First-principles data

Calculations on AgSmAs2 (space group Pnma, no. 62) with r²SCAN yield a formation energy of -0.90 eV/atom.
Calculations on TiAg2Cs2S4 (space group P4_2/mcm, no. 132) with HSE yield a theoretical band gap of 2.38 eV. Measurements on it find a band gap of 2.44 eV (optical absorption).
With r²SCAN, we obtain for ZnCaTeS(11-23) (space group R3m, no. 160) a surface energy of 0.50 J/m2.
With PBEsol, quasi-harmonic to first order, we obtain for In8CoTm2 (space group P4/mmm, no. 123) a mean linear thermal expansion at 300 K by PBEsol of 16.0 10⁻⁶/K, a mean linear thermal expansion from 300 to 1000 K by PBEsol of 16.4 10⁻⁶/K, a mean Grüneisen parameter at 300 K by PBEsol of 1.85 and a thermal pressure coefficient at 300 K by PBEsol of 3.43 MPa/K.
With r²SCAN+rVV10, we obtain for Cd2MgTe3 (space group Imm2, no. 44) a shear modulus of 13 GPa and a Young's modulus of 36 GPa.
With r²SCAN, we obtain for GaBa3O5 (space group I4/mcm, no. 140) a largest atomic moment of 0.51 μB, a magnetisation of 0.08 T, a size of the spin polarisation at Fermi level of 100 % and a lead of parallel spins over the best other order of 31 meV per magnetic atom.
Calculations on NaGaO2 (space group Pna21) with strained cells' stresses (r²SCAN+rVV10) yield a longitudinal modulus, as AMSET was given it of 127 GPa.
With HSE, we obtain for TaGa3Ca3Si2O14 (space group P321, no. 150) a formation energy of -2.77 eV/atom.
Calculations on HfCu3Te4 (space group Pmc2_1, no. 26) (element: Te) with r²SCAN, with a core hole yield a mean Te 3d5/2 binding energy with a core hole of 572.23 eV and a range of the Te 3d5/2 binding energies over the sites of 0.69 eV.
Calculations on orthorhombic TiGdO3 with r²SCAN with the gap of HSE06, with independent particles yield a film's extinction coefficient k at 193 nm of 0.28 and a film's refractive index n at 193 nm of 2.68.
Calculations on AlGaN2 (space group P3m1, no. 156) with HSE yield a highest vibration at Γ, without the longitudinal shift, in HSE06 of 728 cm⁻¹, a strength of the strongest infrared line in HSE06 of 1408 km/mol per formula unit, a strength per volume of all the infrared lines in HSE06 of 90.54 km/mol per Å³ and a share of the strongest infrared line in the strength of all, in HSE06 of 36 %.
With r²SCAN, we obtain for Ga2Ti6N(100) (space group P4/mmm, no. 123) a surface energy of 1.81 J/m2.
Calculations on Sc2Ba2O5 (space group Ima2, no. 46) (temperature: 300, carriers: electrons, doping: 19) with r²SCAN yield a mobility of electrons at 300 K by AMSET along the second-best axis of 23 cm²/(V s), a share of polar phonons in the pure crystal's scattering of electrons at 300 K of 98 %, a rate at which polar phonons scatter electrons in the pure crystal at 300 K of 82.4 per ps, a mobility with 10¹⁹ electrons per cm³ at 300 K by AMSET of 33 cm²/(V s), a conductivity with 10¹⁹ electrons per cm³ at 300 K by AMSET of 53 S/cm and a peak power factor with electrons at 300 K by AMSET along the best axis of 4.1 μW/(cm K²).
Calculations on CsTe2O6 (space group R-3m, no. 166) with r²SCAN yield a highest vibration at Γ, without the longitudinal shift of 744 cm⁻¹ and a strength per volume of all the infrared lines between 770 and 1250 cm⁻¹ of 0.00 km/mol per Å³.
Calculations on CdSrCl4(112) (space group I4_1/a, no. 88) with r²SCAN yield a surface energy of 0.28 J/m2.
With r²SCAN, we obtain for Rh6BaB4 (space group P6/mmm, no. 191) a bulk modulus of 188 GPa.
Calculations on GaGd3O6 (space group Cmc2_1, no. 36) with r²SCAN yield a largest longitudinal piezoelectric strain coefficient of 2.5 pC/N, a largest longitudinal piezoelectric stress coefficient of 0.25 C/m², a largest transverse coefficient e31,f of a clamped film of 0.35 C/m², a hydrostatic piezoelectric coefficient of 0.4 pC/N, a least principal strain coefficient in a field along the polar axis of -1.2 pC/N and a largest piezoelectric shear coefficient of 6.0 pC/N.
Calculations on Ti2SrO5 (space group Pnma, no. 62) with r²SCANh, of the electrons alone, at long wavelengths yield a birefringence of 0.039 and a refractive index of 2.015.
With phonons at Γ and the response to a field (r²SCAN), we obtain for chalcopyrite CuAlS2 (space group I-42d) a static permittivity, as AMSET was given it of 7.9 and a polar phonon's effective energy of 54 meV.
Calculations on H-type La2Si2O7 (space group P-1, no. 2) with r²SCAN yield a formation energy of -3.49 eV/atom.
Calculations on BaTaO3 (space group Pm-3m) with r²SCAN yield a volume of 13.7 Å³/atom.
Calculations on CsH2PO2 (space group Pnma, no. 62) with r²SCAN yield a formation energy of -1.44 eV/atom.
With anisotropic Eliashberg theory in r²SCAN, we obtain for Sc2SbTe (space group P63/mmc) a superconducting temperature by anisotropic Eliashberg theory in r2SCAN of 0.0 K.
With r²SCAN, we obtain for AuLi8 (space group I4/mmm, no. 139) a net magnetic moment of 0.00 μB/atom.